DFT results

rock-salt CaTe (Fm-3m)
functional: PBEsol
volume: 31.3 Å³/atom
experimental value: volume = 31.93 Å³/atom (diffraction)

zincblende ZnSe (F-43m, No. 216), P = 1 GPa
functional: PET-OMat-S (machine-learned potential)
volume: 23.2 Å³/atom
experimental value: ZnSe (F-43m) at ambient pressure: volume = 22.76 Å³/atom (diffraction)

cubic iridium nitride (Ir<sub>2</sub>N) (Fm-3m, No. 225)
functional: MACE-MPA-0 (machine-learned potential)
volume: 12.0 Å³/atom

Heusler LiPd<sub>2</sub>Ge (Fm-3m, No. 225)
functional: PET-MAD-S 1.6 (machine-learned potential)
volume: 13.7 Å³/atom

D022 TaAl<sub>3</sub> (I4/mmm, No. 139)
functional: EAM (force field)
volume: 16.8 Å³/atom
experimental value: volume = 15.75 Å³/atom (293 K, diffraction)

C14 ZrOs<sub>2</sub>
functional: PET-OMAD-S (machine-learned potential)
volume: 16.5 Å³/atom
experimental value: volume = 16.57 Å³/atom (diffraction)

body-centered cubic Rb, +0.8% biaxial strain parallel to (111)
functional: vdW-DF-cx
volume: 72.9 Å³/atom
experimental value: unstrained Rb (Im-3m): volume = 88.37 Å³/atom (77 K, diffraction)

α-GaN
functional: PBE
volume: 11.8 Å³/atom
experimental value: volume = 11.52 Å³/atom (diffraction)

hexagonal potassium zinc antimonide (KZnSb) (P-6m2, No. 187), +1.5% biaxial strain parallel to (0001)
functional: PET-MAD-S 1.6 (machine-learned potential)
volume: 32.1 Å³/atom
experimental value: unstrained KZnSb (P63/mmc): volume = 31.24 Å³/atom (diffraction)

β-Sn, P = 2 GPa
functional: PBE
volume: 27.3 Å³/atom
experimental value: Sn (I41/amd) at ambient pressure: volume = 27.05 Å³/atom (diffraction)

tetragonal gallium aluminum nitride (GaAl<sub>2</sub>N<sub>3</sub>) (I4/mmm, No. 139)
functional: r²SCAN
volume: 8.6 Å³/atom

wurtzite CdSe (P63mc), at 2 GPa
functional: rSCAN
volume: 27.7 Å³/atom
experimental value: CdSe (P63mc) at ambient pressure: volume = 28.05 Å³/atom (diffraction)